Crystal & Symmetry & Case & measured & Functional & Remark & Result \\
\hline
Bi₂AsS₂ (010) & C2/m, #12 & 6.1 Å film & - & HSE06 hybrid DFT & - & calculated Eg^dir 1.030 eV \\
AgAlTe₂ (100) & Pmn2₁, #31 & 8.8 Å film & bulk AgAlTe2 (I-42d): band gap 2.3 eV & HSE06 hybrid DFT & - & calculated bandgap energy 2.21 eV \\
NaGaAs & C2/m & - & - & HSE06 hybrid DFT & - & calculated maximum gap around the Fermi energy 0.658 eV; calculated occupied-unoccupied gap 0.658 eV \\
Zr₂N₂O & I4/mmm, #139 & neutral interstitial Zr, 25-atom cell, from the pure elements & - & r2SCAN meta-GGA & - & defect formation enthalpy ΔHf 1.86 eV \\
YNb2Pd9 & P4/mmm & neutral Pd vacancy (site 2 of 4), 24-atom cell, from the pure elements & - & optB88-vdW & doubtful: it includes the strain energy of another functional's geometry & defect formation enthalpy ΔHf 1.86 eV \\
Ta₄AlC₃ & P6₃/mmc, #194 & substitutional F impurity at the C site (site 2 of 2), 16.7% F & - & DFT-LDA & - & density of states within about 0.4 eV of the Fermi energy 0.413 states/eV per atom \\
MnCoNi₆ & C2/m, #12 & neutral H interstitial, 32-atom cell & - & DFT (PBEsol) & - & density of states within about 0.4 eV of the Fermi energy 1.299 states/eV per atom; degree of spin polarisation around EF -36.24 %; total magnetic moment per cell 33.18 μB; maximum site-projected spin moment 3.041 μB \\
RhSbS3 & P21/m & sheet, 1 layer & - & HISS & - & calculated Eg^dir 1.591 eV \\
YHBrI & P3̄m1, #164 & sheet, 1 layer & - & r²SCAN+rVV10 & doubtful & electron affinity (EA) 2.56 eV \\
VSiSb (100) & P4/nmm, #129 & 5.3 Å film & - & DFT-LDA & doubtful: it includes the strain energy of another functional's geometry & E_surf 1.98 J m-2 \\
CsAu₂F₇ (001) & C2/c, #15 & 6.3 Å film & - & HISS+SOC & - & E_vac − E_VBM 9.82 eV \\
ScGa₃Al₂N₆ & P4̄m2, #115 & neutral Ga antisite on the Al site, 48-atom cell, from the pure elements & - & HSE06 hybrid DFT & doubtful: it includes the strain energy of another functional's geometry & defect formation enthalpy ΔHf 1.84 eV \\
AuF2 & Cmce & sheet, 1 layer & - & SOGGA & - & work function φ 6.38 eV \\
AlB₂PAs₂ & Imm2, #44 & neutral P antisite on the As site, 30-atom cell, from the pure elements & - & r²SCAN+rVV10 & doubtful: it includes the strain energy of another functional's geometry & defect formation enthalpy ΔHf -0.41 eV \\
SrZrGeO₅ & C2/c, #15 & substitutional Bi impurity at the Zr site, 1 in 4 & - & DFT-LDA & - & total magnetic moment per cell 0.995 μB; maximum site-projected spin moment 0.180 μB \\
Ca2MgTl4Al2 & C2/m & - & - & DFT-LDA & - & cell volume per atom 23.9 Å³ per atom \\
Nb₅AlSn₂ (101) & I4/mcm, #140 & 6.9 Å film & - & r2SCAN meta-GGA & - & work function φ 3.99 eV \\
MgHfSb & P4/nmm & (001) surface, 7.3 Å film & - & HSE06 hybrid DFT & doubtful & density of states within about 0.2 eV of the Fermi energy 0.249 states/eV per atom \\
AgNiSO₄F & P1̄, #2 & neutral O vacancy (site 2 of 4), 32-atom cell & - & DSH & - & calculated maximum gap around the Fermi energy 5.515 eV; calculated occupied-unoccupied gap 5.515 eV; total magnetic moment per cell 0.000 μB; maximum site-projected spin moment 1.853 μB \\
Au₃SbBi₂ & - & (100) film, about 14 Å thick ({11-20} on the underlying hexagonal axes), with Pb for the outermost Bi & - & HSE06 hybrid DFT & doubtful: this k-mesh is coarse for a metal & work function φ 3.92 eV \\
ordered Cs₀.₅K₀.₃₇₅Rb₀.₁₂₅CdSb₀.₅As₀.₅ & P1, #1 & - & - & MACE-MPA-0 (machine-learned potential) & - & cell volume per atom 34.5 Å³ per atom \\
MgPrNi₄ & F4̄3m, #216 & neutral Mg antisite on the Ni site, 24-atom cell & - & DFT (PBEsol) & - & density of states within about 0.4 eV of the Fermi energy 1.657 states/eV per atom; degree of spin polarisation around EF 66.69 %; total magnetic moment per cell 5.897 μB; maximum site-projected spin moment 1.679 μB \\
GaAl₂B₂As₅ (112̄0) & R3m, #160 & 7.5 Å film & - & rev-vdW-DF2 & - & electron affinity (EA) 4.17 eV \\
Mg₆TiO₈ & Fm3̄m, #225 & substitutional Ga impurity at the Mg site, 4.17% Ga & - & ωB97X & doubtful & calculated maximum gap around the Fermi energy 5.444 eV; calculated occupied-unoccupied gap 5.444 eV \\
YBiO₂Se & Cmcm, #63 & - & - & HSE03+SOC & - & effective mass of electrons 0.65 m_0 \\
B₄As₃P & P6₃mc, #186 & - & - & DFT (PBEsol) & - & BP–BAs mixing energy (P63mc endmembers as reference) 5.524 meV atom⁻¹; directionally averaged hole effective mass (harmonic mean) 0.316 m_0 \\
Pd₂CuIn (112̄0) & P3m1, #156 & 8.7 Å film & - & SCAN+rVV10 & - & work function φ 4.37 eV \\
Li₂PdBr₆ & P3̄1m, #162 & neutral Br antisite on the Li site, 27-atom cell, from the pure elements & - & HSE06+D3(BJ) & doubtful: it includes the strain energy of another functional's geometry & defect formation enthalpy ΔHf 6.43 eV \\
CrAl (110) & Imma, #74 & 11.0 Å film & - & DFT (PBEsol) & doubtful & average nearest-neighbor distance ⟨dNN⟩ 2.403 Å; distance between the top and bottom atomic planes of the slab 9.869 Å; separation of the closest pair of atoms 2.195 Å \\
SiBiTe3 & - & Sn substituting for Bi in a sheet, 1 in 6 & - & HSE06 hybrid DFT & - & electron affinity (EA) 5.12 eV \\
Sc2PbHfO6 & R3 & neutral O vacancy (site 2 of 2), 40-atom cell, from the pure elements & - & HSE06 hybrid DFT & - & defect formation enthalpy ΔHf 6.06 eV \\
Sr₆SiSn₂ (101̄0) & P6̄2m, #189 & 7.5 Å film & - & DFT (PBEsol) & - & work function φ 2.67 eV \\